## CaRuO2Se (space group P4/mmm), at 10 GPa
DFT (r2SCAN) results
remark: doubtful
net magnetization: 0.18 μB per atom

## FeGa2Te4 (space group #111), biaxially strained by +1% in the (001) plane
DFT (LDA) results
net magnetization: 0.00 μB per atom

## NiFe (space group #59), +2% (001) biaxial strain, out-of-plane dimension fixed
DFT (LDA) results
net magnetization: 1.58 μB per atom
lab value: unstrained Fe0.5Ni0.5 (alloy, Fm-3m): saturation moment per atom 1.65 μB (magnetisation)

## LaMnAu2 (space group #123)
DFT-PBE results
net magnetization: 1.03 μB per atom

## rhombohedral CrCl3 (space group R-3)
DFT (LDA) results
net magnetization: 0.75 μB per atom
lab value: saturation moment per atom 0.75 μB (rhombohedral low-temperature phase, in a saturating field, 2 K, magnetization)

## MgNiFe4O8 (space group #160), at 6 gigapascals
DFT-PBE results
net magnetization: 0.82 μB per atom
lab value: MgNiFe4O8 (alloy, Fd-3m): saturation moment per atom 0.2132 μB (nanostructure, 5 K, SQUID saturation magnetization)

## ZnMnTe2 (space group #8)
DFT-PBE results
net magnetization: 0.00 μB per atom

## Ag2MnSnS4 (space group I-42m), +2% biaxial strain in the (001) plane
revPBE results
net magnetization: 0.62 μB per atom

## Pb2TiNbO6 (space group #123)
DFT-PBE results
remark: doubtful
net magnetization: 0.03 μB per atom

## CoAu2F8 (space group P21/c)
DFT (r2SCAN) results
net magnetization: 0.00 μB per atom

## La2VAlO6 (space group P4/mmm)
DFT-PBE results
net magnetization: 0.19 μB per atom

## Ag2CoSnS4 (space group Fmm2)
SCAN results
net magnetization: 0.00 μB per atom